{"formula": "cubic dysprosium(III) oxide", "observed": "formation enthalpy = -1862.7 kJ/mol (cubic, 298 K)", "xc": "r2SCAN+D4", "ΔHf [eV per atom]": -4.0}
{"formula": "orthorhombic Pd2Ga", "sg": "Pnma", "observed": "formation enthalpy = -193 kJ/mol (give or take 0.021, by high-temperature direct synthesis calorimetry)", "xc": "DFT-LDA", "ΔHf [eV per atom]": -0.7}
{"formula": "β-SrCN2", "sg": "R-3m", "observed": "SrCN2 (phase not stated): formation enthalpy = -72.5 kcal/mol (298 K)", "xc": "BLYP", "ΔHf [eV per atom]": -0.9}
{"formula": "CoP2", "sg": "P21/c", "xc": "rev-vdW-DF2", "ΔHf [eV per atom]": -0.6}
{"formula": "3C-SiC", "sg": "F-43m", "observed": "formation enthalpy = -73.1 kJ/mol (give or take 0.033, at 298 K)", "xc": "GGA-PBEsol", "ΔHf [eV per atom]": -0.3}
{"formula": "tetragonal Hf3Ge2", "sg": "P4/mbm", "xc": "r²SCAN", "ΔHf [eV per atom]": -0.8}
{"formula": "orthorhombic Ba2YInSe5", "sg": "Cmc2_1", "xc": "optB86b-vdW", "ΔHf [eV per atom]": -1.7}
{"formula": "hexagonal RbSc(SeO3)2", "sg": "P6_3mc", "xc": "r2SCAN+D3", "ΔHf [eV per atom]": -1.9}
{"formula": "Mn5Si3-type Zr5Si3", "observed": "formation enthalpy = -138 kcal/mol, or -0.748 eV/atom (298 K)", "xc": "r2SCAN+D3", "ΔHf [eV per atom]": -0.9}
{"formula": "sillenite bismuth silicon oxide", "xc": "r²SCAN", "ΔHf [eV per atom]": -1.5}
{"formula": "YCrO4", "sg": "I41/amd", "xc": "GGA-PBE", "ΔHf [eV per atom]": -2.6}
{"formula": "KY(TeO3)2", "sg": "Pnma", "xc": "DFT-LDA", "ΔHf [eV per atom]": -2.1}
{"formula": "tetragonal K3NaSn3Se8", "sg": "P4/nbm", "xc": "BEEF-vdW", "ΔHf [eV per atom]": -0.8}
{"formula": "LuSi", "sg": "Cmcm", "xc": "PET-OMat (a learned potential that was trained on PBE), at its own relaxed structure and not DFT's", "ΔHf [eV per atom]": -0.8}
{"formula": "GdB6", "sg": "Pm-3m", "xc": "vdW-DF3-opt2", "ΔHf [eV per atom]": -0.5}
{"formula": "orthorhombic RbY(TeO3)2", "sg": "Pnma", "xc": "rev-vdW-DF2", "ΔHf [eV per atom]": -2.0}